r²SCAN run on orthorhombic ordered Mo0.5W2.5Al4 (Cmmm) finished: average DOS within approximately ±0.4 eV of the Fermi level = 0.630 states/eV per atom
HISS+SOC run on rhombohedral KBrF6 (potassium hexafluorobromate) (R-3m) finished: calculated direct gap E_g,dir = 5.537 eV
HSE run on triclinic CuPtF6 (P-1), Cr substituting for Cu (site 1 of 2), 1 in 6 (remark: doubtful) finished: calculated widest band gap in the vicinity of the Fermi level = 2.025 eV
rev-vdW-DF2 run on HfCrS2Te2 (P2/m), sheet, 2 layers finished: average distance from each atom to its closest neighbor = 2.534 Å, z_max − z_min of the atomic positions = 10.22 Å, average interlayer distance d = 6.377 Å
LDA run on tetragonal BaIn2Po4 (I422) finished: V/N = 37.6 Å³/atom
GGA-PBEsol run on Ir2PdSn4 (R-3m), Cd substituting for Sn (6-fold site), 1 in 16 finished: average DOS within approximately ±0.4 eV of the Fermi level = 0.440 states/eV per atom
r2SCAN+rVV10 run on monoclinic CdZn5S5Se (Cm) finished: calculated widest band gap in the vicinity of the Fermi level = 1.873 eV, calculated energy of the lowest unoccupied state relative to the highest occupied state = 1.873 eV
r²SCAN run on FrNbOBr4 (C2), neutral Br vacancy (site 1 of 2), 35-atom cell finished: net μ_spin per cell = 1 μB
GGA-PBEsol run on A15 Nb3Si (Pm-3n), Mg substituting for Si, 1 in 8 finished: substitutional energy = 2.80 eV
r²SCAN run on NbW2Mo (F-43m), (110) surface, 6.7 Å film finished: E_surf = 3.28 J/m2
GGA-PBEsol run on orthorhombic ordered Hf0.7Zr0.3 (Immm), (100)-oriented surface, 9.6 Å film finished: electron work function = 4.23 eV
PBEsol+U run on CuMoO4-III (P-1) (remark: not the ground state) finished: maximum atom-resolved spin moment = 0.000 μB
GGA-PBEsol run on C40 vanadium disilicide (P6422) finished: V/N = 12.5 Å³/atom [experiment: volume 12.82 Å³/atom (diffraction)]
LDA run on trigonal ZrRuAl (P31m), neutral Al monovacancy, 27-atom cell finished: average DOS within approximately ±0.4 eV of the Fermi level = 0.689 states/eV per atom
HSEsol run on orthorhombic SbP3S6 (Pmc21) finished: calculated energy gap = 1.02 eV
r2SCAN+D3(BJ) run on TiPt3Se8 (P-3m1), neutral Pt vacancy (site 2 of 2), 36-atom cell finished: average DOS within approximately ±0.4 eV of the Fermi level = 0.281 states/eV per atom
HSE run on tetragonal Zr4IrGa (I422), neutral Zr antisite on the Ir site, 24-atom cell finished: average DOS within approximately ±0.4 eV of the Fermi level = 0.800 states/eV per atom
r2SCAN+D3(BJ) run on ZrS2Br2 (P-1), sheet, 2 layers finished: CBM effective mass = 3.26 m_0
r²SCAN run on tetragonal Na4TcO5 (I4), neutral O monovacancy (5-fold site), 30-atom cell finished: mean radial shift ⟨Δr⟩ of the defect's first neighbours (negative if inward) = 0.210 Å, maximum host-atom displacement = 0.210 Å
HSE run on Ca3Mg2In2 (Immm) finished: average DOS within approximately ±0.2 eV of the Fermi level = 0.353 states/eV per atom
r²SCAN run on rhombohedral Pd2AuSi4 (R-3m), (11-20)-oriented surface, 9.7 Å film finished: average distance from each atom to its closest neighbor = 2.416 Å, film thickness (nucleus to nucleus) = 7.688 Å, closest atom–atom distance = 2.325 Å
r2SCAN+D3(BJ) run on WTiMo2S8 (Imm2) finished: a-axis lattice constant = 3.194 Å, cell parameter along the b axis = 24.40 Å, c = 5.579 Å
r²SCAN run on cubic La4PoTe3 (Pm-3m) finished: average DOS within approximately ±0.4 eV of the Fermi level = 0.702 states/eV per atom
optPBE-vdW run on ZnInGeAs3 (Cm), Cu substituting for Zn, 1 in 6 (remark: doubtful: it includes the strain energy of another functional's geometry) finished: substitutional energy = 0.80 eV
r²SCAN run on tetragonal LiMgRh8Zn2Ga4 (I4/mmm) finished: heat of formation = -0.65 eV/atom
HSE run on triclinic Cu2Ga4S6IBr (P1) (remark: doubtful: it includes the strain energy of another functional's geometry) finished: energy relative to the composition-weighted average of CuGa2S3Br and CuGa2S3I in their Cm forms = -0.666 meV atom⁻¹
N12 run on tetragonal HfTa3Mn2Au18 (I4mm) (remark: doubtful: it includes the strain energy of another functional's geometry) finished: energy relative to the composition-weighted average of Hf2MnAu9 and Ta2MnAu9 in their P4/mmm forms = -0.337 meV atom⁻¹
GGA-PBEsol run on hexagonal NaIBr2 (P63/mmc), (11-20)-oriented surface, 11.5 Å film finished: E_surf = 0.10 J/m2
PET-OMat-S (machine-learned potential) run on tetragonal PtAu3Pd2Cu6 (I4mm) finished: heat of formation = -0.11 eV/atom
r²SCAN run on tetragonal TaNi14Ga (P4/mmm), neutral Ni monovacancy (site 3 of 5), 32-atom cell finished: mean radial shift ⟨Δr⟩ of the defect's first neighbours (negative if inward) = -0.024 Å, maximum host-atom displacement = 0.031 Å
DD-r2SCANH run on triclinic AlIn3Ga6P10 (P1) finished: calculated energy gap = 2.34 eV
GGA-PBEsol run on monoclinic Zr2NiSi2 (C2/m), (010)-oriented surface, 3.9 Å film finished: average DOS within approximately ±0.2 eV of the Fermi level = 0.808 states/eV per atom